Calculations on CrO7RuSb (P1) with r2SCAN+U+rVV10 (remark: the magnetic order is undecided) yield a largest atomic moment of 2.43 μB, a magnetisation of 0.07 T and a size of the spin polarisation at Fermi level of 23 %. With r2SCAN+rVV10, we obtain for CaAl2TaS6 (P-1) a largest atomic moment of 0.34 μB, a magnetisation of 0.00 T and a lead of parallel spins over the best other order of -25 meV per magnetic atom. With DFT-r2SCAN, we obtain for AgPbSc (P63/mmc) (remark: the magnetic order is undecided) a largest atomic moment of 0.33 μB, a magnetisation of 0.00 T, a size of the spin polarisation at Fermi level of 0.00 % and a lead of parallel spins over the best other order of -3.9 meV per magnetic atom. With r2SCAN+U, we obtain for AgCaCoF6 (Pca21) a largest atomic moment of 2.61 μB, a magnetisation of 0.00 T and a lead of parallel spins over the best other order of -26 meV per magnetic atom. With DFT-r2SCAN, we obtain for Ga2Mn3Ni6RuSc6 (C2/m) (remark: the magnetic order is undecided) a largest atomic moment of 3.09 μB, a magnetisation of 0.13 T, a size of the spin polarisation at Fermi level of 3 % and a lead of parallel spins over the best other order of -176 meV per magnetic atom. Calculations on LaMnO5Si (C2/c) with DFT-r2SCAN yield a largest atomic moment of 3.12 μB, a magnetisation of 0.00 T and a lead of parallel spins over the best other order of -19 meV per magnetic atom. Calculations on Cd5Fe8Ga6Mn2S28 (P1) with DFT-r2SCAN (remark: the magnetic order is undecided) yield a largest atomic moment of 4.12 μB, a magnetisation of 0.11 T and a lead of parallel spins over the best other order of -466 meV per magnetic atom. With r2SCAN+U, we obtain for BiFe11O19Zn (P63mc) a largest atomic moment of 3.97 μB, a magnetisation of 0.83 T and a lead of parallel spins over the best other order of -177 meV per magnetic atom. Calculations on CoF6Zn2 (R-3m) with r2SCAN+U (remark: the magnetic order is undecided) yield a largest atomic moment of 2.65 μB, a magnetisation of 0.32 T and a lead of parallel spins over the best other order of 0.0 meV per magnetic atom. With r2SCAN+rVV10, we obtain for CrFe3As3 (Cmcm) (remark: the magnetic order is undecided) a largest atomic moment of 2.96 μB, a magnetisation of 1.22 T, a size of the spin polarisation at Fermi level of 4 % and a lead of parallel spins over the best other order of 3 meV per magnetic atom. Calculations on CoO6Pd2Zr (P2/m) with r2SCAN+U (remark: the magnetic order is undecided) yield a largest atomic moment of 2.57 μB, a magnetisation of 0.30 T, a size of the spin polarisation at Fermi level of 52 % and a lead of parallel spins over the best other order of 0.0 meV per magnetic atom. Calculations on Co2NbW (Fm-3m) with DFT-r2SCAN yield a largest atomic moment of 1.76 μB, a magnetisation of 0.89 T, a size of the spin polarisation at Fermi level of 50 % and a lead of parallel spins over the best other order of 61 meV per magnetic atom. Calculations on B2MnO8Si2 (P-1) with r2SCAN+U (remark: the magnetic order is undecided) yield a largest atomic moment of 4.24 μB, a magnetisation of 0.45 T and a lead of parallel spins over the best other order of 0.0 meV per magnetic atom. With r2SCAN+U+rVV10, we obtain for BiCoMn2O6 (P2/c) a largest atomic moment of 3.38 μB, a magnetisation of 0.77 T and a lead of parallel spins over the best other order of -10 meV per magnetic atom. Calculations on La2MnN4 (Pnma) with DFT-r2SCAN yield a largest atomic moment of 0.80 μB, a magnetisation of 0.12 T, a size of the spin polarisation at Fermi level of 100 % and a lead of parallel spins over the best other order of 20 meV per magnetic atom. Calculations on BaCu3O4 (P4/mmm) with r2SCAN+U (remark: the magnetic order is undecided) yield a largest atomic moment of 0.67 μB, a magnetisation of 0.00 T and a lead of parallel spins over the best other order of -112 meV per magnetic atom. Calculations on BCr8 (P-4m2) with DFT-r2SCAN yield a largest atomic moment of 2.47 μB, a magnetisation of 0.00 T and a size of the spin polarisation at Fermi level of 0.00 %. Calculations on anatase-type IrO2 with DFT-r2SCAN yield a largest atomic moment of 0.08 μB, a magnetisation of 0.06 T and a size of the spin polarisation at Fermi level of 21 %. Calculations on Fe5Co2 (R-3m) with DFT-r2SCAN yield a largest atomic moment of 3.00 μB, a magnetisation of 2.50 T, a size of the spin polarisation at Fermi level of 6 % and a lead of parallel spins over the best other order of 200 meV per magnetic atom. Calculations on Mg3N9NiTi5 (C2/m) with DFT-r2SCAN (remark: the magnetic order is undecided) yield a largest atomic moment of 1.16 μB, a magnetisation of 0.10 T and a size of the spin polarisation at Fermi level of 36 %. With r2SCAN+U, we obtain for FeO (Pm-3m) a largest atomic moment of 3.38 μB, a magnetisation of 0.00 T, a size of the spin polarisation at Fermi level of 0.00 % and a lead of parallel spins over the best other order of -144 meV per magnetic atom. Measurements on FeO (Fm-3m) find an ordered moment of 4.03 μB (for Fe, for the composition Fe₀.₉₉O, at 8 K, by neutron diffraction, on a powder). Calculations on Cl5IrNi (C2/c) with r2SCAN+U+rVV10 (remark: the magnetic order is undecided) yield a largest atomic moment of 1.67 μB, a magnetisation of 0.16 T and a lead of parallel spins over the best other order of 0.0 meV per magnetic atom. Calculations on Fe6GaIn3MnO18Ti (P3) with r2SCAN+U (remark: the magnetic order is undecided) yield a largest atomic moment of 4.04 μB, a magnetisation of 0.18 T and a lead of parallel spins over the best other order of -166 meV per magnetic atom. Calculations on LaMn2N3Ni (P4/nmm) with DFT-r2SCAN yield a largest atomic moment of 3.20 μB, a magnetisation of 0.02 T, a size of the spin polarisation at Fermi level of 38 % and a lead of parallel spins over the best other order of -67 meV per magnetic atom.